Computed values

crystal	symmetry	case	method	remark	calculated electronic band gap [eV]	expt.
GaAlN2	P3m1	+3% biaxial strain in the (0001) plane, other dimensions held	GW (G₀W₀@PBEsol)	-	3.33	-
Ta3TiP4	Pm-3m	-	PBE+rVV10L	-	0.00	-
Ga2SeTe2	-	sheet, on the lattice of Sb2SeTe2	HSEsol	-	0.00	-
ordered Hf0.5Ti0.5O2	Pmmm, #47	-	r²SCANh	-	3.12	Hf0.5Ti0.5O2 (orthorhombic, Pbcn): optical gap = 3.42 eV (film, annealed, indirect allowed transition, XPS Hf:Ti 0.38:0.62, optical absorption)
zinc-blende SeZn	F-43m, #216	-	vdW-DF2	-	0.82	band gap = 2.82 eV (zincblende, direct)
GaS	-	nanosheet, in the GaSe lattice	HSE06@PBE	-	2.26	-
ordered InP0.2As0.8	I-4m2, #119	-	LAK	-	0.44	-
LiPd2Sn	Fm-3m, #225	-	PBE	-	0.00	-
Cs2AgScCl6	P4/mmm	+1.5% biaxial strain in the (001) plane	PBEsol	-	0.00	-
SeTeW	P-3m1, #164	(0001) biaxial strain, ε = +1%	GLLB-SC	-	1.03	-
Ta2O5	Cmmm	-	HSE06	-	3.64	Ta2O5 (Amm2): band gap = 4.0 eV (powder, diffuse reflectance)
CsMgI3	P63/mmc	-	PBE	-	3.20	band gap = 4.8 eV (CsNiCl3 type, approximate value)
AlBP2	P-6m2, #187	-	PBEsol	-	0.00	-
MoS2Se2W	P-6m2, #187	-	GW (G₀W₀@PBE)	-	1.23	MoS2Se2W (alloy, P63/mmc): optical gap = 1.74 eV (nanostructure, UV-Vis absorbance)
CoFe3MnPd3	Pmm2, #25	-	PBEsol	-	0.00	-
ordered Si0.5Ge0.5O2	P1, #1	-	PBE0@PBE	-	7.12	-
BN2Sc	Amm2, #38	in the AlBN2 lattice	rev-vdW-DF2	-	0.00	-
2H-S2W	-	-	GW (G₀W₀@PBE)	-	1.36	band gap = 1.35 eV (indirect)
PbSe	P6_3/mmc, #194	-	HSE06@PBE	-	1.57	PbSe (cubic, Fm-3m): band gap = 0.27 eV (300 K)
In3AlN4	P3m1	-	WC	doubtful: the gap is so narrow that the bands may be crossed or inverted	0.12	-
Al3Mg10Tl	Cm, #8	-	PBE	-	0.00	-
O8PbSrY4	Amm2, #38	-	r2SCAN	-	3.40	-
Ge2Si3Sn	P3m1, #156	(0001) biaxial strain, ε = +1.2%	PBEsol0	-	1.13	-
Mg4VN4	P-43m	+1.2% biaxial strain in the (001) plane	r²SCAN+rVV10	-	0.00	-
NbO8Sc2Ta	Immm, #71	-	r²SCAN+rVV10	-	2.65	-
F6HgSn	P4/mmm, #123	-	LDA	-	0.00	-
MgO3Zn2	C2/m, #12	C2/m-ordered, unlike-pair fraction 50%	mBJ	-	3.51	MgO3Zn2 (alloy, P63mc): band gap = 3.99 eV (film, optical transmission)
Mo3S3Se5W	P3m1, #156	-	GFN1-xTB (tight binding)	doubtful: it relaxed to a cell whose proportions differ from the given one's by over 8%	0.84	-
GeLuNbO8Si	I-4m2, #119	in the LaSiGeNbO8 lattice	optB88-vdW	-	2.72	-
AgLiNa6S4	C2/m, #12	(010) in-plane biaxial strain of +2%, no out-of-plane cell relaxation	PBEsol	-	2.26	-
Sr2FeTeO6	Fm-3m	-	PBEsol	-	0.00	-
Ba2CuO6Tl2	I4/mmm, #139	+4.5% strain along [110], no Poisson relaxation	PBE	-	0.00	-